Calculated properties

Within DFT (LDA), PdTe3Se2 [P-3m1] is found to have a formation energy from the elements of -0.21 eV per atom.
Within optB86b-vdW, Mo₂S₆SbTa [#12] is found to have a formation energy from the elements of -0.91 eV per atom.
Within DFT-r2SCAN, BaCl₃Li [#167] is found to have a formation energy from the elements of -2.56 eV per atom.
Within r2SCAN+rVV10, BaSnGe3O9 [P-6c2] is found to have a formation energy from the elements of -2.13 eV per atom.
Within r2SCAN+U, FeLi₂Ni₅O₈ [#65] is found to have a formation energy from the elements of -1.46 eV per atom.
Within DFT-r2SCAN, Li2ZnGa3 [R-3m] is found to have a formation energy from the elements of -0.19 eV per atom.
Within DFT-r2SCAN, SrCaPd2H4 [P4/mmm] is found to have a formation energy from the elements of -0.59 eV per atom.
Cr₃S₂ScSe₄ [#2] was studied in DFT-r2SCAN, where its formation energy from the elements equals -1.17 eV per atom.
Ga₈KNi [#225] was studied in DFT-r2SCAN, where its formation energy from the elements equals -0.12 eV per atom.
Within r2SCAN+rVV10, CsSe₂Y [#166] is found to have a formation energy from the elements of -2.04 eV per atom.
Within DFT-r2SCAN, KCl₃·2H₂O [#2] is found to have a formation energy from the elements of -1.07 eV per atom.
Al₂CaO₈Si₂ [#165] was studied in PBE0, where its formation energy from the elements equals -3.13 eV per atom. When Al2CaO8Si2 (P-1) is measured, the formation enthalpy is -4227.9 kJ/mol (298 K).
Within r2SCAN+rVV10, BaTe [#63] is found to have a formation energy from the elements of -2.01 eV per atom. When BaTe (NaCl type (B1), Fm-3m) is measured, the formation enthalpy is -266 kJ/mol, or -1.38 eV/atom (298 K).
Within r2SCAN+rVV10, Ge₂La₂S [#166] is found to have a formation energy from the elements of -1.44 eV per atom.
KO₄SrTa [#107] was studied in DFT-r2SCAN, where its formation energy from the elements equals -2.98 eV per atom.
LuRh2Ge2 [I4/mmm] was studied in DFT-r2SCAN, where its formation energy from the elements equals -0.88 eV per atom.
BCsF₄ [#141] was studied in DFT-r2SCAN, where its formation energy from the elements equals -3.26 eV per atom. As measured, BCsF4 (Pnma) has a formation enthalpy of -1888 kJ/mol (298.15 K, National Bureau of Standards critical evaluation of thermochemical measurements).
BPd₆Te₂ [#189] was studied in DFT-PBE, where its formation energy from the elements equals -0.21 eV per atom.
Within r2SCAN+D4, HO₃V [#9] is found to have a formation energy from the elements of -2.03 eV per atom.
Cl₆RbW [#148] was studied in r2SCAN+rVV10, where its formation energy from the elements equals -1.47 eV per atom.
Within DFT-r2SCAN, Lu2Cr2C3 [C2/m] is found to have a formation energy from the elements of -0.37 eV per atom.
Within DFT-HSE06, PtO2 [P-3m1] is found to have a formation energy from the elements of -0.45 eV per atom. When PtO2 (phase not stated) is measured, the formation enthalpy is -134 kJ/mol (298 K).
LiBaF3 [Pm-3m] was studied in DFT-r2SCAN, where its formation energy from the elements equals -3.80 eV per atom.
Within r2SCAN+rVV10, K3Au2Tl3 [P-62m] is found to have a formation energy from the elements of -0.14 eV per atom.